Calculated properties

When unstrained Ga2PAs (alloy, F-43m) is measured, the band gap is 2.0 eV (300 K). With GW (G₀W₀@LDA), we obtain for CuAu-ordered Ga2PAs in P-4m2 (-2% biaxial strain in the (001) plane) a computed band gap of 1.5 eV. With DFT (PBEsol), we obtain for the Rh-Ni-Al compound Rh2Ni3Al10 in P4/mmm (biaxially strained by +3% in the (001) plane) a computed band gap of 0.0 eV. With DFT (PBE), we obtain for ordered Hf0.25Ti0.75O2 in P2 a computed band gap of 2.7 eV. With r2SCAN+D3(BJ), we obtain for In3GaSe3S in P3m1 (biaxially strained by -2% in the (0001) plane) a computed band gap of 1.4 eV. Calculations on Mn2FePt3 in Cmmm with DFT (PBE) yield a computed band gap of 0.0 eV. Experiment gives ScRh (Pm-3m) a band gap of 0 eV (CsCl type, a metal, no gap). With HSE06 hybrid DFT, we obtain for B2 ScRh in Pm-3m a computed band gap of 0.0 eV. Experiment gives unstrained NiTe2 (P-3m1) a band gap of 0 eV (a metal, no gap). Calculations on melonite (nickel ditelluride) (-3% strain applied along the [0001] axis) with r2SCAN+rVV10 yield a computed band gap of 0.0 eV. In experiments on unstrained GeS2 (phase not stated), the band gap is 3.4 eV. With PBE0@PBE, we obtain for tetragonal GeS2 in I-42d (-1.5% biaxial strain in the (110) plane, other dimensions held) a computed band gap of 4.0 eV. With DFT (PBE), we obtain for C3Si5 in R3m a computed band gap of 0.0 eV. As measured, Zr0.5Ti0.5O2 (alloy, Pbcn) at ambient pressure has a band gap of 3.65 eV (diffuse reflectance at room temperature). Calculations on ordered Zr0.5Ti0.5O2 in P-4m2 (external pressure of 2 GPa) with HSE06 hybrid DFT yield a computed band gap of 4.0 eV. Experimentally, unstrained AuCu3 (Pm-3m) has a band gap of 0 eV (a metal, no gap). Calculations on L12 AuCu3 (biaxially strained by -1.6% in the (001) plane) with BLYP yield a computed band gap of 0.0 eV. Calculations on AlBNP in P-6m2 with HSE06@PBE yield a computed band gap of 1.3 eV. With HSE06@PBE, we obtain for CaHfO2F2 in R3m a computed band gap of 7.5 eV. Measurements on HfTiO4 (orthorhombic, Pbcn) find an optical gap of 3.42 eV (film, annealed, indirect allowed transition, XPS Hf:Ti 0.38:0.62, optical absorption). Calculations on HfTiO4 in I-4m2 (at 5 GPa) with HSE06 hybrid DFT yield a computed band gap of 3.8 eV. With mBJ, we obtain for Pb7S6Se in C2/m (+1% strain applied along the [001] axis) a computed band gap of 1.1 eV. Calculations on Hf2S2SeTe in Pm with vdW-DF yield a computed band gap of 0.0 eV. When unstrained ZrO2 (phase not stated) is measured, the band gap is 5.7 eV (approximate). Calculations on polar orthorhombic zirconium(IV) oxide (-1.5% biaxial strain in (001), no Poisson relaxation) with TPSS yield a computed band gap of 4.1 eV. With HSE06 hybrid DFT, we obtain for tin zinc hydride (Sn2ZnH6) in I4/mmm a computed band gap of 0.0 eV. Calculations on AuInSe2 in I4/mcm (on the lattice of TlInSe2) with SCAN yield a computed band gap of 0.0 eV. With SCAN, we obtain for barium hafnium lead oxide (Ba2HfPbO6) in P4/mmm (+1.5% biaxial strain in (001), no Poisson relaxation) a computed band gap of 0.6 eV. Calculations on half-Heusler LuNiBi (biaxially strained by -1% in the (001) plane) with DFT (PBEsol) (remark: doubtful: the gap is so narrow that the bands may be crossed or inverted) yield a computed band gap of 0.1 eV. Calculations on GeSi3 in C2 (-1.5% biaxial strain in the (001) plane) with revTPSS (remark: doubtful: the gap is so narrow that the bands may be crossed or inverted) yield a computed band gap of 0.1 eV. In experiments on La2O3 (P-3m1), the band gap is 5.8 eV (hexagonal). With PBE0@PBE, we obtain for hexagonal lanthanum sesquioxide a computed band gap of 6.5 eV. With HSEsol, we obtain for ZrTiS4 in Pmmn a computed band gap of 1.4 eV.